Computed values

Compound & Space group & System & Functional & Remark & Result & experiment \\
\hline
intermetallic CaAuBi$_2$ & P4/nmm, #129 & - & DFT-r2SCAN & - & formation energy per atom -0.49 eV atom⁻¹ & - \\
Ge1 Mg2 O4 & R-3, #148 & - & rigid-ion Morse (force field) & - & elastic stiffness coefficient c$_{44}$ 24.33 GPa; highest Γ-point phonon frequency of the simulation cell 879.7 cm⁻¹; VRH Poisson's ratio 0.380; longitudinal sound velocity v$_l$ (polycrystalline) 6.608 km s⁻¹; polycrystalline transverse sound velocity 2.904 km s⁻¹; θ$_D$ from the mean sound velocity 409.2 K & Ge1 Mg2 O4 (Pnma): transverse speed of sound 4.22 km/s (polycrystal, 98.3% dense, 293 K, ultrasonic); Ge1 Mg2 O4 (olivine structure, Pnma): longitudinal speed of sound 7.4 km/s (polycrystal, bulk density 4.028 g/cm3) \\
intermetallic Mo$_2$Pd$_3$ & - & (001) thin film, about 10 Å thick ({100} on the underlying cubic axes) & DFT-PBEsol & - & a 2.717 Å; average nearest-neighbour interatomic distance 2.686 Å; distance between the outermost atomic planes 7.778 Å & - \\
intermetallic Mg$_3$Pt$_{12}$Bi & P4/mmm, #123 & neutral Mg vacancy defect (site 2 of 2), 32-atom cell & r2SCAN+D3(BJ)+SOC & - & electronic density of states near the Fermi level (within about 0.4 eV) 0.696 states/eV per atom & - \\
Pt2Au & I4/mmm & (110) surface, 4.0 Å film & MACE-MPA-0 (machine-learned potential) & - & γ$_{surf}$ 1.50 J m-2 & - \\
cesium technetium bromide Cs$_2$TcBr$_6$ & Fm-3m, #225 & (111) facet, 12.1 Å film & DFT-r2SCAN & - & electronic density of states near the Fermi level (within about 0.2 eV) 1.592 states/eV per atom & - \\
rubidium sodium yttrium chloride Rb$_2$NaYCl$_6$ & Fm-3m, #225 & - & DFT-PBEsol & - & longitudinal sound velocity v$_l$ (polycrystalline) 3.563 km s⁻¹; polycrystalline transverse sound velocity 1.957 km s⁻¹; θ$_D$ from the mean sound velocity 210.3 K & - \\
zero-dimensional perovskite Cs$_4$PbBr$_6$ & R-3c, #167 & Cu replacing Pb, 1 in 4 & DFT-HSE06 & - & calculated widest gap in the density of states around E$_F$ 2.671 eV; calculated occupied-unoccupied gap 2.130 eV; total spin magnetic moment of the cell 1 μ_B; largest atomic spin magnetic moment 0.575 μ_B & undoped Cs4PbBr6 (R-3c): optical gap 3.6 eV (powder, 295 K, diffuse reflectance) \\
titanium tungsten boride Ti$_2$WB$_2$ & P4/mbm, #127 & (100) facet, 12.0 Å film & DFT-HSE06 & - & electronic density of states near the Fermi level (within about 0.2 eV) 0.362 states/eV per atom & - \\
barium scandium oxide Ba$_2$Sc$_2$O$_5$ & P4/mmm, #123 & - & GAM & - & calculated widest gap in the density of states around E$_F$ 1.661 eV; calculated occupied-unoccupied gap 1.661 eV & - \\
B1 Ga2 N2 P1(100) surface & Imm2, #44 & 4.8 Å film & HISS & - & calculated electronic band gap 2.01 eV & - \\
zirconium cobalt gallium silicide Zr$_2$Co$_{12}$GaSi$_6$ & Pm, #6 & far pair & r2SCAN+SOC & doubtful: it includes the strain energy of another functional's geometry & pair interaction energy E$_{int}$ (negative values indicate attraction) 0.589 eV & - \\
Ba4PtPdBr2 & P2/m & neutral Br interstitial, 32-atom cell, from the pure elements & DFT-r2SCAN & - & formation energy -2.35 eV & - \\
η-Ti$_4$Ni$_2$O & - & Pt replacing Ni, 1 in 8 & r2SCAN+rVV10 & - & energy of substitution -1.17 eV & - \\
Zr2AgS4 & I41/amd & neutral S vacancy, 28-atom cell, from the pure elements & DFT-HSE06 & doubtful: it includes the strain energy of another functional's geometry & formation energy 3.27 eV & - \\
SrCaHgAs2 & Cmc21 & - & DFT-r2SCAN & - & orientationally averaged effective hole mass (harmonic average) 0.172 m0 & - \\
Th3Sb4 & I-43d & S substituting for Sb, 1 in 16 & DFT-r2SCAN & doubtful & energy of substitution -1.23 eV & - \\
intermetallic ScTiNi$_2$(110) surface & P4/mmm, #123 & 6.4 Å film & DFT-HSE06 & - & electronic density of states near the Fermi level (within about 0.2 eV) 0.470 states/eV per atom & - \\
Ge5 S2 Se1 Te2(010) surface & Cm, #8 & 7.9 Å film & DFT-PBEsol & - & E$_{vac}$ − E$_{CBM}$ 4.36 eV & - \\
intermetallic BaCaZn(110) surface & I4mm, #107 & 13.6 Å film & vdW-DF3-opt2 & doubtful: it includes the strain energy of another functional's geometry & γ$_{surf}$ 0.52 J m-2 & - \\
C1 O2 Rb1(010) surface & Pbam, #55 & 5.6 Å film & DFT (LDA) & - & work function Φ 3.86 eV & - \\
strontium yttrium copper sulfide SrYCuS$_3$ & Cmcm, #63 & neutral Sr antisite on the Y site, 36-atom cell, from the pure elements & SOGGA & doubtful: it includes the strain energy of another functional's geometry & formation energy 1.88 eV & - \\
yttrium copper selenide Y$_2$CuSe & Cmcm, #63 & - & DFT-PBEsol & - & electronic density of states near the Fermi level (within about 0.2 eV) 0.619 states/eV per atom; arithmetic mean of the Voigt and Reuss shear moduli 33.52 GPa; VRH Young's modulus 88.16 GPa; VRH Poisson's ratio 0.315; longitudinal sound velocity v$_l$ (polycrystalline) 4.551 km s⁻¹; polycrystalline transverse sound velocity 2.365 km s⁻¹ & - \\
intermetallic Hf$_3$TaFe$_4$ & P4/mmm, #123 & neutral Hf vacancy defect (site 1 of 2), 32-atom cell & DFT-PBEsol & - & electronic density of states near the Fermi level (within about 0.4 eV) 0.636 states/eV per atom; spin polarisation in the vicinity of the Fermi level 15.43 %; total spin magnetic moment of the cell 1.494 μ_B; largest atomic spin magnetic moment 0.351 μ_B & - \\
intermetallic Ta$_2$WRu & Fm-3m, #225 & - & optB88-vdW & doubtful & electronic density of states near the Fermi level (within about 0.4 eV) 0.491 states/eV per atom & - \\
HfTiAsP & P-3m1 & Pb substituting for As, 1 in 8 & DFT-PBEsol & - & electronic density of states near the Fermi level (within about 0.4 eV) 0.378 states/eV per atom & - \\
strontium silver bismuth fluoride SrAg$_2$BiF$_8$ & P-1, #2 & neutral Ag self-interstitial, 36-atom cell, from the pure elements & DFT-PBEsol & - & formation energy 0.73 eV & - \\
Y4SnC2Bi & P-6m2 & neutral C vacancy, 32-atom cell & DFT-PBEsol & - & electronic density of states near the Fermi level (within about 0.4 eV) 0.419 states/eV per atom & - \\
intermetallic FePt$_2$Ni(100) surface & I-4m2, #119 & 7.4 Å film & DFT-r2SCAN & - & γ$_{surf}$ 2.22 J m-2 & - \\
BaRuP & P4/nmm & (101) surface, 14.9 Å film & DFT-HSE06 & - & electronic density of states near the Fermi level (within about 0.2 eV) 0.461 states/eV per atom & - \\
hafnium niobium nitride Hf$_5$NbN$_6$ & R32, #155 & vanadium replacing Hf (site 2 of 2), 1 in 20 & PBEsol+DMFT & - & maximum dynamically screened moment of a d shell in the paramagnetic state 0.404 μ_B; largest instantaneous d-shell magnetic moment 1.741 μ_B & - \\
Se1 Te7 V3 W1 & R3m, #160 & neutral Se antisite on the Te site (site 7 of 7), 36-atom cell & DFT-HSE06 & doubtful: the cells may be in different spin or electronic states, so their differences needn't come from the stated change & electronic density of states near the Fermi level (within about 0.4 eV) 0.151 states/eV per atom; spin polarisation in the vicinity of the Fermi level 5.77 %; total spin magnetic moment of the cell 9.334 μ_B; largest atomic spin magnetic moment 1.563 μ_B & - \\